Relaxed structures from a DFT study of Mn on Sr's site in SrTiO3 (Pm-3m)

They can include metastable forms and reference structures, such as a clean host or a free molecule. Learned potentials proposed many of the starting structures, and made any amorphous part.

A periodic cell (MnO36Sr11Ti12, charge +3), relaxed in r2SCAN with forces of up to 0.11 eV/Å left:
60
Lattice="3.9067 7.8133 3.9067 3.9067 3.9067 -7.8133 -3.9067 7.8133 -3.9067" pbc="T T T"
O 0.012 9.763 -9.629
O 1.752 13.75 -7.875
O 2.064 9.672 -7.821
Sr 0.011 11.651 -7.789
O 4.008 5.445 -6.636
O 5.659 7.759 -5.996
O 0.038 9.675 -5.992
O 1.893 11.709 -5.954
O 3.963 13.537 -5.989
Ti 1.955 9.781 -5.927
Ti 1.9 13.661 -5.865
O 2.175 7.755 -5.794
Ti 5.83 9.604 -5.793
Ti -1.939 9.75 -5.787
O 3.964 9.955 -5.793
O 0.013 13.708 -5.755
O 2.027 15.606 -5.751
O 0.011 5.911 -5.7
Ti 1.795 5.912 -5.745
O 6.266 11.627 -5.123
O 2.16 5.676 -3.971
O 1.821 2.104 -3.915
Sr -0.007 3.94 -3.905
Sr -0.008 7.832 -3.887
O 5.879 9.447 -3.895
O -1.612 9.738 -3.919
O 1.88 9.829 -3.905
Sr 0.039 11.719 -3.946
Sr 3.789 11.717 -3.899
Mn 6.95 12.577 -3.918
O 2.057 13.578 -3.909
O 5.697 13.836 -3.922
Sr 3.833 15.668 -3.913
Sr 3.89 7.819 -3.83
O 5.926 11.78 -2.41
O 0.03 5.824 -2.063
O 1.927 7.8 -2.084
O -0.018 13.499 -2.077
O 1.941 15.621 -2.098
Ti -2.007 5.971 -2.039
Ti -1.802 9.731 -1.969
Ti 5.896 9.744 -1.98
Ti 2.025 9.787 -2.008
O 3.939 9.769 -2.037
Ti 1.933 5.878 -1.88
Ti 1.826 13.726 -1.931
O 1.966 3.895 -1.849
O -1.825 7.821 -1.833
O 0.024 9.84 -1.772
O 2.027 11.69 -1.831
O -0.044 1.887 -1.518
Sr -0.004 4.012 -0.063
O 1.891 6.035 0.04
Sr -0.013 7.791 -0.029
Sr 3.981 7.782 -0.013
Sr -0.002 11.77 -0.017
O 1.888 13.739 -0.004
O 2.164 9.536 0.058
Ti 1.899 9.93 1.818
O 1.941 11.719 1.777

A periodic cell (MnO36Sr11Ti12, charge +3, atomic moments summing to 3.8 μB), relaxed in r2SCAN with forces of up to 0.40 eV/Å left:
60
Lattice="3.9067 7.8133 3.9067 3.9067 3.9067 -7.8133 -3.9067 7.8133 -3.9067" pbc="T T T"
O 2.026 11.704 -9.669
O 0.018 9.683 -9.632
O 1.743 13.734 -7.875
Mn 3.141 4.687 -7.822
O 2.061 9.691 -7.814
Sr 0.017 11.664 -7.826
O 3.899 5.679 -6.385
O 0.021 9.731 -6.004
O 1.925 11.724 -5.951
O 3.925 13.62 -6.032
Ti 1.968 9.79 -5.901
Ti 1.882 13.663 -5.874
O 0.056 5.806 -5.761
O 2.06 7.791 -5.765
Ti 5.864 9.733 -5.771
Ti -1.9 9.757 -5.791
O 3.937 9.87 -5.786
O 1.965 15.614 -5.778
Ti 1.89 5.93 -5.73
O 0.002 13.675 -5.749
O 6.053 11.739 -5.37
Sr -0.033 3.948 -3.9
O 2.14 5.676 -3.943
Sr -0.007 7.808 -3.889
Sr 3.893 7.85 -3.854
O 5.908 9.48 -3.906
O -1.632 9.715 -3.915
O 1.857 9.844 -3.916
Sr 0.013 11.727 -3.902
Sr 3.839 11.723 -3.903
O 2.061 13.604 -3.932
O 5.766 13.761 -3.923
Sr 3.892 15.639 -3.918
O 6.05 11.734 -2.444
O 1.962 7.801 -2.091
O 3.936 9.825 -2.062
O 0.012 13.591 -2.069
O 2.02 15.604 -2.092
Ti -2.006 5.923 -2.006
O 0.031 5.859 -2.047
Ti -1.913 9.745 -2.004
Ti 1.978 9.775 -2.01
Ti 5.878 9.752 -1.97
Ti 1.924 5.872 -1.869
O 1.967 11.698 -1.884
Ti 1.878 13.712 -1.914
O 1.926 3.879 -1.848
O 0.011 9.78 -1.79
O 0.001 1.763 -1.467
Sr -0.029 7.796 -0.052
Sr 0.007 3.988 -0.011
O 1.887 6.032 0.035
Sr 3.942 7.781 0.038
O 2.166 9.585 0.024
O 5.717 9.902 -0.019
Sr -0.005 11.745 -0.031
O 1.922 13.692 -0.006
Ti 1.865 9.837 1.806
O 1.88 3.886 1.855
O 2.019 11.673 1.854

A periodic cell (MnO36Sr11Ti12, charge +1, atomic moments summing to 3.8 μB), relaxed in r2SCAN with forces of up to 0.29 eV/Å left:
60
Lattice="3.9067 7.8133 3.9067 3.9067 3.9067 -7.8133 -3.9067 7.8133 -3.9067" pbc="T T T"
Ti 1.867 9.803 -9.752
O 0.005 9.884 -9.412
O 1.8 5.969 -7.771
Sr 0.015 7.833 -7.84
Sr 3.865 7.825 -7.792
O 2.122 9.772 -7.782
Sr -0.018 11.769 -7.787
O 1.893 13.667 -7.79
Ti 1.999 5.837 -5.903
O 3.904 5.806 -5.891
O -0.024 9.603 -5.936
Ti 1.905 9.755 -5.856
O 3.975 13.468 -5.945
Ti 1.947 13.669 -5.91
O 2.118 15.657 -5.916
O 5.704 15.667 -5.919
O 2.102 7.86 -5.811
O 5.728 7.85 -5.758
Ti -2.051 9.793 -5.838
O 1.827 11.732 -5.829
O -0.058 6.076 -5.666
O 3.977 9.964 -5.662
Sr -0.003 11.704 -3.956
O 2.06 5.903 -3.882
Sr 3.876 7.782 -3.906
Sr -0.033 7.855 -3.886
O 1.854 9.81 -3.88
O -1.828 9.883 -3.872
O 6.346 9.961 -3.882
Sr 3.968 11.733 -3.897
O 2.123 13.759 -3.883
O 0.008 13.481 -2.172
O -0.041 5.777 -2.139
O 3.977 9.667 -2.138
O 2.092 3.938 -1.954
Ti 1.902 5.859 -2.017
Ti -1.996 9.717 -2.009
Ti 1.945 9.741 -1.973
Ti 2.011 13.609 -2.033
O 0.002 2.295 -1.855
O -1.806 7.844 -1.894
O 1.87 7.831 -1.949
Ti 5.907 9.792 -1.933
O 0.03 9.888 -1.856
O 2.132 11.749 -1.871
O 3.93 5.981 -1.843
O 5.695 11.764 -1.85
O 1.488 15.645 -1.752
Mn 0 14.979 -0.649
Sr 3.907 7.802 -0.067
O 1.776 5.911 0.015
Sr -0.033 7.825 -0.035
O 2.101 9.708 0.028
O 5.71 9.709 0.049
Sr -0.011 11.659 -0.034
Sr 3.919 11.703 0.002
O 1.468 13.843 0.013
Ti 1.901 5.787 1.872
Ti 1.986 9.792 1.954
O 2.442 7.835 2.137

A periodic cell (MnO36Sr11Ti12, charge -1, atomic moments summing to 2 μB), relaxed in r2SCAN with forces of up to 0.21 eV/Å left:
60
Lattice="3.9067 7.8133 3.9067 3.9067 3.9067 -7.8133 -3.9067 7.8133 -3.9067" pbc="T T T"
Ti 1.9 9.803 -9.799
Ti 1.889 13.633 -9.796
O 1.912 11.723 -9.684
O 0.063 9.568 -9.622
O 2.109 5.814 -7.827
O 2.11 9.723 -7.814
Sr 0.016 11.716 -7.811
Sr 3.878 11.718 -7.829
O 1.964 13.721 -7.808
O 0.034 9.871 -5.957
O 2.287 3.909 -5.914
O -1.761 7.809 -5.914
O 1.857 7.81 -5.86
Ti 1.918 9.749 -5.907
O 2.058 11.727 -5.912
Ti 1.932 13.683 -5.884
O 3.968 13.757 -5.879
O 1.88 15.64 -5.87
Ti 1.947 5.883 -5.824
O 3.955 6.085 -5.807
Ti -2 9.737 -5.835
O 5.911 11.724 -5.779
O 0.024 13.599 -5.814
O 3.956 9.692 -5.731
O 1.939 1.996 -3.917
O -1.912 5.825 -3.912
O 2.013 5.816 -3.909
Sr -0.066 7.825 -3.903
Sr 3.895 7.817 -3.888
O -1.821 9.796 -3.893
O 1.885 9.784 -3.919
O 6.123 9.822 -3.91
Sr -0.022 11.713 -3.926
Sr 3.619 11.719 -3.906
Mn 6.419 11.726 -3.912
O 2.033 13.681 -3.928
Sr 3.9 15.593 -3.898
O 0.043 13.696 -2.114
O -1.808 3.896 -1.97
Ti 1.921 5.851 -1.97
O 0.036 5.976 -2.019
O 2.111 7.826 -1.992
Ti 1.905 9.75 -1.978
O 3.978 9.907 -2.045
O -1.812 11.741 -1.962
O 3.981 13.525 -1.961
O 1.916 3.924 -1.901
O 0.031 9.665 -1.881
Ti 5.865 9.744 -1.907
O 1.895 11.71 -1.937
Ti 1.884 13.71 -1.93
Sr 0.005 3.874 -0.029
O 1.886 5.934 0.014
Sr 3.908 7.798 0.022
O 2.038 9.712 -0.007
Sr 0.003 11.739 -0.027
Sr 3.883 11.723 -0.006
Ti 1.95 5.803 1.907
Ti 1.973 9.824 1.89
O 3.962 9.754 1.895

A periodic cell (MnO36Sr11Ti12, atomic moments summing to 4.7 μB), relaxed in r2SCAN with forces of up to 0.25 eV/Å left:
60
Lattice="3.9067 7.8133 3.9067 3.9067 3.9067 -7.8133 -3.9067 7.8133 -3.9067" pbc="T T T"
Ti 1.886 9.779 -9.787
O 0.003 9.895 -9.51
Sr 0.013 7.841 -7.84
Sr 3.868 7.822 -7.815
O 2.114 9.787 -7.781
Sr -0.009 11.744 -7.795
Sr 3.88 11.725 -7.833
O 1.867 13.676 -7.795
Sr 3.893 15.598 -7.826
O 3.938 13.521 -5.952
Ti 1.981 5.85 -5.9
O 3.907 5.785 -5.927
O -0.002 9.63 -5.948
Ti -2.021 9.761 -5.859
Ti 1.911 9.766 -5.875
Ti 1.938 13.684 -5.906
O 2.101 15.647 -5.876
O 5.726 15.663 -5.871
O 2.104 7.846 -5.822
O 5.746 7.846 -5.785
O 1.841 11.737 -5.817
O -0.028 6.037 -5.693
O 3.954 9.931 -5.69
O 2.079 5.903 -3.886
Sr -0.029 7.837 -3.905
Sr 3.89 7.803 -3.899
O 1.853 9.789 -3.884
O -1.82 9.863 -3.876
O 6.147 9.889 -3.869
Sr -0.005 11.715 -3.942
Sr 3.939 11.727 -3.906
O 2.098 13.733 -3.879
O 5.709 13.745 -3.873
O -0.006 5.77 -2.096
O 3.944 9.668 -2.092
O 0.013 13.547 -2.095
O 2.094 3.939 -1.952
Ti 1.916 5.846 -2.003
Ti -1.996 9.716 -2.008
Ti 1.935 9.746 -1.97
Ti 5.878 9.799 -1.972
Ti 1.994 13.639 -2.001
O -1.797 7.843 -1.908
O 1.859 7.831 -1.927
O 2.102 11.749 -1.911
O 5.706 11.761 -1.862
O 0.001 2.203 -1.845
O 3.926 5.989 -1.823
O 0.023 9.899 -1.844
O 1.691 15.662 -1.835
Mn 0.003 15.138 -0.5
O 1.818 5.884 0.024
Sr 3.901 7.823 -0.041
O 5.732 9.738 0.038
O 2.079 9.761 0.019
Sr 3.903 11.702 0.006
O 1.684 13.761 0.032
Ti 1.916 5.814 1.907
O 2.239 7.849 2.049
Ti 1.964 9.755 1.951

A periodic cell (MnO36Sr11Ti12, charge +2, atomic moments summing to 2.9 μB), relaxed in r2SCAN:
60
Lattice="3.9067 7.8133 3.9067 3.9067 3.9067 -7.8133 -3.9067 7.8133 -3.9067" pbc="T T T"
O 2.015 11.703 -9.651
O 0.021 9.68 -9.622
O 1.738 13.766 -7.873
O 2.071 9.654 -7.817
Sr 0.023 11.669 -7.837
O 3.902 5.687 -6.386
O 0.027 9.74 -6.018
O 1.936 11.718 -5.984
O 3.929 13.627 -6.041
Ti 1.961 9.797 -5.915
Ti 1.883 13.662 -5.863
O 0.061 5.803 -5.75
Ti 5.861 9.724 -5.762
Ti -1.904 9.753 -5.78
O 3.939 9.863 -5.771
Ti 1.897 5.926 -5.731
O 2.054 7.785 -5.742
O 0.004 13.666 -5.736
O 1.962 15.615 -5.738
O 6.037 11.741 -5.361
O 1.803 2.119 -3.923
Sr -0.029 3.946 -3.903
O 2.149 5.662 -3.945
Sr -0.01 7.807 -3.888
Sr 3.908 7.846 -3.856
O 5.92 9.467 -3.907
O -1.619 9.696 -3.916
O 1.847 9.864 -3.913
Sr 0.008 11.727 -3.899
Sr 3.83 11.723 -3.899
Mn 7.022 12.519 -3.918
O 2.072 13.562 -3.926
O 5.749 13.788 -3.921
Sr 3.872 15.642 -3.913
O 6.052 11.735 -2.452
O 0.032 5.862 -2.059
O 1.974 7.803 -2.112
O 3.94 9.825 -2.075
O 0.013 13.596 -2.08
O 2.035 15.606 -2.111
Ti -2.006 5.932 -2.02
Ti 5.877 9.73 -1.964
Ti -1.913 9.752 -1.992
Ti 1.973 9.781 -2.016
Ti 1.925 5.876 -1.867
Ti 1.878 13.713 -1.93
O 1.921 3.885 -1.821
O 0.01 9.771 -1.777
O 1.97 11.69 -1.839
O 0.004 1.77 -1.467
Sr 0.007 3.985 -0.016
O 1.878 6.06 0.03
Sr -0.043 7.791 -0.046
Sr 3.963 7.776 0.034
O 2.171 9.557 0.029
Sr -0.009 11.744 -0.039
O 1.913 13.715 -0.007
O 1.883 3.89 1.806
Ti 1.87 9.828 1.809
O 2.024 11.665 1.827

A periodic cell (MnO36Sr11Ti12, charge +2, atomic moments summing to 2.9 μB), relaxed in r2SCAN with forces of up to 0.42 eV/Å left:
60
Lattice="3.9067 7.8133 3.9067 3.9067 3.9067 -7.8133 -3.9067 7.8133 -3.9067" pbc="T T T"
O 2.012 7.802 -9.638
Ti 2.024 13.764 -9.641
O 2.014 9.993 -7.901
Sr -0.023 11.726 -7.89
O 1.742 13.491 -7.869
Sr 3.927 11.721 -7.788
Sr 3.893 15.65 -7.778
O 3.903 5.688 -6.388
O 1.996 7.804 -6.025
O -0.055 9.71 -6.021
Ti -1.902 9.846 -6.03
O 3.877 13.693 -6.037
O 1.892 15.598 -6.03
Ti 1.897 5.867 -5.927
Ti 1.991 9.815 -5.86
O 5.763 7.783 -5.773
O 3.875 9.789 -5.824
O -0.033 13.642 -5.753
Ti 1.925 13.722 -5.795
Ti 5.805 13.651 -5.796
O 1.854 3.884 -5.724
O -0.049 5.938 -5.734
O 1.918 11.732 -5.731
O 3.854 17.498 -5.74
O -2.159 7.836 -5.387
O 2.138 5.958 -3.988
Sr 0.08 7.82 -3.917
Sr 3.88 7.88 -3.894
Mn -3.135 8.613 -3.922
O 1.827 9.672 -3.948
O 5.882 9.827 -3.941
O -1.848 9.873 -3.93
Sr 0.024 11.743 -3.916
Sr 3.872 11.701 -3.907
O 5.514 13.59 -3.93
O 2.022 13.874 -3.887
Sr 3.936 15.635 -3.95
O -2.149 7.84 -2.478
O 1.859 3.88 -2.123
O -0.036 5.947 -2.107
O 3.868 9.756 -2.091
Ti 5.896 9.826 -2.059
O 1.936 11.714 -2.111
O -0.041 13.588 -2.109
Ti -1.967 5.836 -2.002
Ti 1.958 5.91 -1.97
O 1.947 7.813 -1.888
Ti 2.015 9.787 -1.919
Ti 1.9 13.652 -1.865
O -0.038 9.735 -1.813
O 0.002 1.799 -1.455
Sr -0.008 4.013 -0.01
O 1.845 5.767 -0.045
Sr 3.857 7.793 0
O 5.651 9.568 0.005
O 2.129 9.867 0.015
Sr 3.881 11.771 -0.038
O 1.848 13.372 -0.02
O 1.893 7.809 1.788
Ti 1.993 5.934 1.963

A periodic cell (MnO36Sr11Ti12, charge +1, atomic moments summing to 3.8 μB), relaxed in r2SCAN with forces of up to 0.17 eV/Å left:
60
Lattice="3.9067 7.8133 3.9067 3.9067 3.9067 -7.8133 -3.9067 7.8133 -3.9067" pbc="T T T"
O 1.657 11.716 -9.935
Ti 1.97 9.696 -9.719
Ti 1.98 13.74 -9.733
O 1.975 9.799 -7.854
Sr 0.024 11.73 -7.867
O 1.911 13.652 -7.859
Sr 0.018 7.806 -7.802
Sr 3.92 7.788 -7.79
Ti -1.94 9.838 -5.96
Ti 2.03 5.821 -5.892
O 1.847 7.827 -5.874
O -0.063 9.816 -5.892
O 2.003 11.723 -5.891
O 5.715 11.712 -5.882
Ti 1.991 13.69 -5.873
O 3.867 13.769 -5.923
O 1.796 15.6 -5.87
O 3.86 6.004 -5.844
O 3.883 9.67 -5.849
Ti 2.01 9.775 -5.837
O -0.034 13.555 -5.831
O 3.846 17.413 -5.76
Mn -2.727 7.829 -3.955
O 1.958 5.814 -3.923
Sr 0.248 7.811 -3.932
Sr 3.932 7.822 -3.91
O -2.115 9.625 -3.937
O 5.858 9.661 -3.944
O 1.912 9.819 -3.927
Sr 0.03 11.711 -3.941
Sr 3.979 11.699 -3.924
O 2.003 13.677 -3.91
O 5.748 13.75 -3.929
O -0.072 5.985 -2.085
O -1.896 11.687 -2.082
O -0.054 13.671 -2.147
O 2.035 7.808 -2.036
O -0.06 9.625 -2.01
Ti 5.926 9.784 -2.029
O 3.868 9.851 -1.999
O 5.856 11.707 -1.966
Ti 1.971 13.598 -2.02
O 1.827 3.894 -1.91
Ti 1.986 5.871 -1.946
Ti 1.996 9.755 -1.921
O 1.833 11.728 -1.888
O 3.832 13.638 -1.877
O 1.832 15.622 -1.851
O 1.828 5.909 -0.048
Sr 0.024 7.816 0.01
Sr 3.913 7.824 -0.006
O 1.913 9.702 -0.039
O 5.784 9.75 -0.005
Sr 0.024 11.736 0.021
Sr 3.935 11.709 -0.027
O 1.674 13.816 -0.026
O 1.997 11.743 1.842
Ti 2.022 5.902 1.945
O 3.846 9.76 1.888
Ti 2.008 9.711 1.983

A periodic cell (MnO36Sr11Ti12, atomic moments summing to 4.7 μB), relaxed in r2SCAN with forces of up to 0.19 eV/Å left:
60
Lattice="3.9067 7.8133 3.9067 3.9067 3.9067 -7.8133 -3.9067 7.8133 -3.9067" pbc="T T T"
O -0.036 9.899 -9.689
O 2.018 9.821 -7.837
Sr 0.014 11.695 -7.815
O 1.771 13.573 -7.85
Sr 3.934 15.636 -7.784
O 3.874 5.503 -6.163
O -0.026 9.548 -5.956
O 3.849 13.523 -5.987
O 2.053 15.605 -5.963
Ti 2.005 5.795 -5.884
O 2.123 7.762 -5.937
Ti -1.922 9.749 -5.878
O -0.053 6.008 -5.761
O 5.619 7.767 -5.818
Ti 1.993 9.748 -5.84
O 3.868 9.89 -5.802
O 1.776 11.699 -5.803
Ti 5.902 13.618 -5.81
Ti 1.976 13.675 -5.844
O 5.687 15.618 -5.829
O 2.098 5.885 -3.96
Sr 0.092 7.778 -3.913
Sr 3.918 7.821 -3.862
O 1.85 9.688 -3.914
O -1.877 9.805 -3.925
O 5.866 9.774 -3.924
Sr 0.016 11.685 -3.919
Sr 3.922 11.695 -3.901
O 5.64 13.626 -3.935
O 2.01 13.778 -3.899
Sr 3.935 15.598 -3.925
Mn -3.223 7.939 -3.736
O -0.014 5.688 -2.09
O -1.82 7.787 -2.098
O -0.06 13.445 -2.087
O 2.079 3.864 -2.043
O 3.864 9.6 -2.017
Ti 5.907 9.786 -1.975
O 2.067 11.716 -2.013
O -0.045 2.105 -1.894
Ti -1.915 5.81 -1.94
Ti 1.985 5.838 -1.927
O 3.878 5.976 -1.854
O 1.777 7.787 -1.92
Ti 1.993 9.745 -1.912
Ti -1.903 9.801 -1.916
O -0.039 9.908 -1.863
O 5.601 11.68 -1.871
Ti 1.971 13.651 -1.93
O 1.648 15.612 -1.748
Sr 0.026 3.877 0.006
O 1.824 5.76 -0.031
Sr 0.012 7.788 0.011
Sr 3.923 7.792 0.043
O 5.762 9.626 0
O 1.998 9.807 -0.013
Sr 3.907 11.677 0.013
O 1.785 13.623 -0.001
O 2.01 7.787 1.828
Ti 2.004 5.872 1.993

A periodic cell (MnO36Sr11Ti12, atomic moments summing to 4.7 μB), relaxed in r2SCAN with forces of up to 0.19 eV/Å left:
60
Lattice="3.9067 7.8133 3.9067 3.9067 3.9067 -7.8133 -3.9067 7.8133 -3.9067" pbc="T T T"
Ti 1.908 9.834 -9.776
Ti 1.913 13.674 -9.772
O 2.092 7.812 -9.585
O 0.045 9.675 -9.554
O 2.053 15.689 -9.56
Sr -0.017 7.832 -7.763
Sr 3.903 7.805 -7.795
O 2.097 9.895 -7.758
Sr 0.011 11.748 -7.781
Sr 3.887 11.758 -7.795
O 1.896 13.589 -7.76
Sr 3.889 15.702 -7.799
O 1.909 7.833 -5.951
O 1.91 15.681 -5.978
Ti 1.946 5.855 -5.851
O 3.944 5.998 -5.858
Ti 1.929 9.784 -5.872
Ti 5.819 9.765 -5.868
O 0.023 9.886 -5.922
Ti 1.918 13.706 -5.858
Ti 5.817 13.748 -5.894
O 3.943 13.799 -5.897
O 0.042 5.805 -5.767
Ti -1.971 9.763 -5.82
O -1.767 7.836 -5.722
O 3.935 9.727 -5.674
O 2.051 11.756 -5.708
O 0.01 13.639 -5.737
O 2.048 3.939 -5.603
Mn 7.304 11.808 -4.295
Sr 0.009 3.968 -3.913
O 2.039 6.013 -3.853
Sr -0.014 7.834 -3.881
Sr 3.885 7.824 -3.87
O 1.863 9.681 -3.863
Sr 0.018 11.757 -3.896
Sr 3.866 11.763 -3.884
O 5.865 13.461 -3.855
O 2.037 13.826 -3.875
O -1.785 9.945 -3.836
O 6.102 10.086 -3.849
O 3.948 9.876 -2.054
O 1.855 3.918 -2.019
Ti 1.914 5.88 -1.953
O 0.025 5.97 -1.982
O -1.964 7.843 -1.979
Ti 1.921 9.801 -1.96
O 1.899 11.761 -2.032
O 0.035 13.847 -1.98
Ti 5.859 9.828 -1.936
Ti 1.928 13.74 -1.924
O 2.031 7.847 -1.782
O 0.036 9.754 -1.782
O 0.038 1.747 -1.706
Sr 3.899 7.851 -0.003
O 1.885 5.751 0.056
O 5.752 9.67 0.06
O 2.122 9.925 0.052
O 1.933 13.556 0.054
O 1.898 7.841 1.848

A periodic cell (MnO78Sr25Ti26, charge +1, atomic moments summing to 3.8 μB), relaxed in r2SCAN:
130
Lattice="11.72 3.9067 0 0 11.72 -3.9067 3.9067 0 11.72" pbc="T T T"
O 3.881 9.67 -2.183
O 7.874 13.597 -2.176
O 1.868 7.825 -2.037
Ti 5.836 9.748 -1.998
Ti 1.888 9.777 -1.957
Ti 9.754 9.756 -1.974
O 9.871 11.73 -2.032
O 7.81 9.872 -1.86
O 2.076 11.729 -1.876
O 5.791 11.708 -1.946
Ti 9.82 13.684 -1.941
O 11.738 13.709 -1.612
O 2.097 2.016 0.01
Sr 3.917 3.912 0.012
Sr 7.859 3.928 0.031
O 1.888 5.89 -0.015
O 5.948 5.858 -0.005
O 9.677 5.927 0.008
Sr 3.912 7.776 -0.027
Sr 7.822 7.802 -0.021
Sr 11.725 7.819 0.023
O 2.163 9.725 -0.005
O 5.695 9.733 -0.021
O 9.866 9.782 -0.024
Sr 3.917 11.731 -0.022
Sr 7.824 11.713 -0.031
Sr 11.717 11.678 -0.009
O 9.594 13.643 -0.01
O 7.806 9.707 1.8
O 11.732 13.607 1.784
Ti 1.933 1.909 1.905
Ti 5.865 1.944 1.931
O 5.957 3.902 1.946
Ti 1.962 5.825 1.942
O 3.918 5.803 1.879
Ti 5.9 5.84 1.935
Ti 9.821 5.808 1.889
O 11.739 5.863 1.937
Ti 1.962 9.74 1.886
Ti 5.857 9.744 1.887
Ti 9.761 9.733 1.929
O 5.937 11.71 1.906
Ti 9.782 13.66 1.927
O 1.912 3.925 1.957
O 9.682 3.917 2.026
O 7.822 5.928 2.019
O 2.016 7.821 1.983
O 5.809 7.817 1.973
O 9.823 7.828 1.958
O 11.716 9.822 2.031
O 9.709 11.721 1.956
O 3.939 2.031 2.056
O 3.917 9.818 2.112
Sr 3.915 7.733 3.831
Sr 7.861 7.757 3.843
Sr 3.908 11.703 3.838
Sr 7.857 11.72 3.836
Sr 11.701 11.674 3.849
O 1.9 1.992 3.917
O 6.021 1.958 3.894
Sr 3.909 3.876 3.879
Sr 7.831 3.899 3.896
Sr 11.721 3.949 3.886
O 2.029 5.867 3.914
O 5.805 5.862 3.913
O 9.834 5.893 3.914
Sr 11.724 7.783 3.868
O 6.043 9.827 3.911
O 9.621 9.771 3.91
O 9.919 13.673 3.909
O 13.502 13.736 3.913
O 3.917 9.522 5.61
O 11.71 9.62 5.747
O 3.928 1.87 5.773
Ti 5.881 1.918 5.849
O 9.866 3.902 5.833
O 13.606 3.898 5.814
O 7.815 5.735 5.801
Ti 5.871 5.801 5.845
Ti 13.685 5.829 5.824
Ti 9.768 5.856 5.818
Ti 5.915 9.678 5.758
Ti 13.677 9.711 5.845
Ti 9.786 9.762 5.846
O 9.957 11.718 5.844
Ti 13.619 13.589 5.765
O 5.763 3.894 5.87
O 3.908 5.983 5.907
O 11.728 5.962 5.923
O 6.038 7.828 5.907
O 9.613 7.826 5.867
O 13.793 7.809 5.891
O 13.506 11.731 5.907
Ti 9.718 13.65 5.858
O 7.823 2.032 5.992
O 7.764 9.978 6.042
O 5.384 11.715 6.023
O 11.787 13.873 6.049
Mn 3.913 11.028 7.124
O 5.788 1.873 7.834
Sr 3.91 3.894 7.79
Sr 7.822 3.891 7.807
Sr 11.683 3.913 7.751
O 5.925 5.835 7.8
O 9.73 5.841 7.812
O 13.755 5.774 7.832
Sr 3.908 7.738 7.79
Sr 7.86 7.741 7.813
Sr 11.725 7.784 7.799
O 9.893 9.761 7.8
O 13.59 9.753 7.798
O 5.387 9.922 7.811
Sr 7.771 11.748 7.847
Sr 11.686 11.677 7.823
O 14.169 13.83 7.811
O 7.803 1.714 9.667
O 11.768 5.618 9.707
O 3.915 5.725 9.687
Ti 5.87 5.848 9.743
O 13.509 7.802 9.739
Ti 5.794 1.972 9.781
O 3.921 2.281 9.804
O 6.051 3.9 9.755
O 9.603 3.876 9.764
Ti 9.789 5.823 9.751
Ti 13.726 5.871 9.769
O 7.833 5.98 9.822
O 9.908 7.79 9.751
O 14.17 3.901 9.927
O 9.655 1.931 11.709

A periodic cell (MnO78Sr25Ti26, atomic moments summing to 4.7 μB), relaxed in r2SCAN:
130
Lattice="11.72 3.9067 0 0 11.72 -3.9067 3.9067 0 11.72" pbc="T T T"
O 3.908 9.67 -2.111
O 7.85 13.596 -2.106
O 1.864 7.825 -1.966
Ti 9.757 9.749 -1.953
Ti 1.911 9.772 -1.979
Ti 5.848 9.757 -1.973
O 9.879 11.731 -1.975
Ti 9.806 13.678 -1.969
O 2.083 11.736 -1.885
O 5.783 11.72 -1.924
O 7.819 9.883 -1.831
O 11.738 13.739 -1.691
O 5.756 1.939 0.012
O 2.097 2.019 0.025
Sr 3.918 3.913 0.02
Sr 7.853 3.92 0.025
O 1.876 5.877 0.011
O 5.953 5.877 0.015
O 9.672 5.917 0.024
Sr 3.907 7.799 -0.012
Sr 7.826 7.805 -0.005
Sr 11.729 7.804 0.024
O 5.725 9.747 0.006
O 2.132 9.76 0.021
O 9.882 9.787 0.006
Sr 3.916 11.731 -0.007
Sr 7.83 11.724 -0.01
Sr 11.725 11.698 -0.007
O 9.626 13.659 0.02
O 7.815 9.696 1.838
O 11.734 13.592 1.832
Ti 1.939 1.915 1.925
Ti 5.863 1.951 1.949
O 3.919 5.797 1.885
Ti 9.813 5.814 1.912
O 11.738 5.84 1.933
Ti 1.963 9.748 1.906
Ti 9.774 9.741 1.948
Ti 5.864 9.756 1.919
O 5.96 11.724 1.939
Ti 9.778 13.666 1.933
O 1.897 3.928 1.984
O 5.962 3.913 1.959
O 9.671 3.924 2.036
Ti 1.965 5.834 1.956
Ti 5.891 5.852 1.951
O 7.823 5.946 2.044
O 2.046 7.828 1.986
O 5.793 7.826 1.991
O 9.847 7.832 1.971
O 9.689 11.729 1.985
O 3.93 2.047 2.075
O 3.921 9.858 2.111
O 11.724 9.851 2.063
O 1.886 1.982 3.931
O 6.005 1.971 3.917
Sr 3.911 3.888 3.899
Sr 7.83 3.902 3.907
Sr 11.725 3.93 3.89
O 2.051 5.882 3.928
O 5.789 5.865 3.927
O 9.85 5.897 3.93
Sr 3.916 7.777 3.877
Sr 7.855 7.775 3.874
Sr 11.73 7.791 3.886
O 6.015 9.818 3.928
O 9.64 9.771 3.927
Sr 3.909 11.713 3.878
Sr 7.842 11.724 3.872
Sr 11.714 11.696 3.877
O 9.914 13.689 3.93
O 13.539 13.71 3.933
O 3.921 9.612 5.718
O 3.924 1.86 5.784
O 7.817 5.744 5.803
Ti 13.684 5.84 5.844
Ti 9.775 5.857 5.839
O 11.722 9.635 5.762
Ti 5.907 9.716 5.806
Ti 13.633 13.625 5.809
Ti 5.877 1.935 5.866
O 5.751 3.911 5.883
O 9.885 3.914 5.859
O 13.587 3.913 5.863
Ti 5.872 5.823 5.86
O 3.913 5.996 5.947
O 6.017 7.833 5.892
O 9.63 7.828 5.893
O 13.808 7.824 5.885
Ti 13.683 9.733 5.86
Ti 9.787 9.765 5.861
O 9.939 11.725 5.862
O 13.534 11.737 5.909
Ti 9.739 13.662 5.861
O 7.824 2.062 6.001
O 11.73 5.986 5.95
O 7.798 9.946 6.023
O 5.579 11.737 5.971
O 11.761 13.844 6.032
Mn 3.913 11.192 7.296
O 5.778 1.92 7.836
Sr 3.913 3.892 7.818
Sr 7.821 3.9 7.827
Sr 11.708 3.913 7.785
O 13.763 5.839 7.835
O 5.947 5.867 7.819
O 9.71 5.851 7.831
Sr 3.909 7.771 7.814
Sr 7.84 7.772 7.824
Sr 11.733 7.794 7.823
O 5.594 9.846 7.836
O 9.897 9.779 7.822
O 13.583 9.768 7.819
Sr 7.783 11.737 7.838
Sr 11.708 11.701 7.833
O 13.976 13.772 7.839
O 7.818 1.772 9.675
O 3.918 5.743 9.689
O 11.748 5.682 9.708
Ti 5.819 1.936 9.791
O 3.921 2.204 9.835
O 6.029 3.916 9.77
O 9.628 3.897 9.792
Ti 5.869 5.843 9.765
Ti 9.785 5.842 9.764
Ti 13.715 5.84 9.78
O 9.905 7.809 9.768
O 13.536 7.82 9.774
O 13.977 3.921 9.859
O 7.831 5.989 9.856
